Formula  Space group  System  Theory  Result  lab value
ZnMg₂As₂  No. 156  (0001)-plane biaxial strain: -0.75%  DFT-HSE06  theoretical minimum direct band gap 1.605 eV  -
V₂Sr₃O₈  No. 166  (101̄0) plane strained biaxially by +3%, remaining dimensions unchanged  LC-ωPBE  theoretical minimum direct band gap 10.97 eV  unstrained V2Sr3O8 (R-3m): optical gap 3.75 eV (powder, diffuse reflectance edge)
PbZnCs₂Cl₆  No. 225  -  vdW-DF3-opt1  theoretical minimum direct band gap 3.209 eV  -
LiIBr₂  No. 194  +2% strain applied along the [11̄00] axis  DFT (LDA)  theoretical minimum direct band gap 0.535 eV  -
ZrLiNO  No. 59  -  DD-PBE0  theoretical minimum direct band gap 2.883 eV  -
CrN₂  No. 187  -  DFT-HSE06  theoretical minimum direct band gap 1.204 eV  -
3R-GaSe  -  +2.4% strain applied along the [11̄00] axis  r²SCANh  theoretical minimum direct band gap 1.685 eV  unstrained GaSe (R3m): band gap 2.1 eV (Photoluminescence)
Ti2Pd2GeSi  R3m  -  DFT-HSE06  theoretical minimum direct band gap 1.646 eV  -
SiC  No. 187  -1% strain applied along the [0001] axis  evGW0@r²SCAN  theoretical minimum direct band gap 2.813 eV  unstrained SiC (3C, F-43m): smallest direct gap 6.0 eV (298 K)
Cu₂YLaO₄  No. 164  -  TM  theoretical minimum direct band gap 2.574 eV  -
NbCsTeO₆  No. 149  -  AK13  theoretical minimum direct band gap 2.575 eV  -
Pb₄Mg₂TeSSe₄  No. 12  -  DFT-HSE06  theoretical minimum direct band gap 0.929 eV; hole effective mass (harmonic mean over directions) 0.208 m₀  -
CuBeP  No. 216  -  evGW0@r²SCAN  theoretical minimum direct band gap 2.006 eV  -
TiIn₂ZnO₆  No. 146  [0001] axis strained by -4.5%, remaining dimensions unchanged  DFT-HSE06  theoretical minimum direct band gap 4.324 eV  -
SnSi7  Cm  -  optB86b-vdW  theoretical minimum direct band gap 0.555 eV  -
GaAcF₆  No. 166  at a pressure of 8 GPa  optB86b-vdW  theoretical minimum direct band gap 6.414 eV  -
TlGeI₃  No. 148  -  DFT (LDA)  theoretical minimum direct band gap 1.776 eV  -
Sr₂SeH₂  No. 139  -  SCAN  theoretical minimum direct band gap 2.774 eV  -
Al2PSb  R3m  +2.25% uniaxial strain along [0001]  DFT-HSE06  theoretical minimum direct band gap 1.203 eV; strain energy per atom 4.894 meV per atom; longitudinal stress in uniaxial tension (+) or compression (−) 2.828 GPa  -
Sr₃Na₃AsSb₂  No. 189  at a pressure of 3 GPa  DFT-HSE06  theoretical minimum direct band gap 1.745 eV  -
KScTe₂  No. 164  with the lattice vectors of ScAgTe₂  evGW@r²SCAN  theoretical minimum direct band gap 2.718 eV  -
stannite InZn₂CuS₄  -  +2.4% strain applied along the [110] axis  DFT-PBEsol  theoretical minimum direct band gap 0.734 eV  -
LiNbO3-type TiMgO₃  -  -1.5% strain applied along the [0001] axis  DD-r²SCANH  theoretical minimum direct band gap 5.773 eV  unstrained TiMgO3 (geikielite, R-3): band gap 3.7 eV
LiInF4  Cmmm  on the lattice of LiGaF4  HSE12  theoretical minimum direct band gap 8.080 eV  -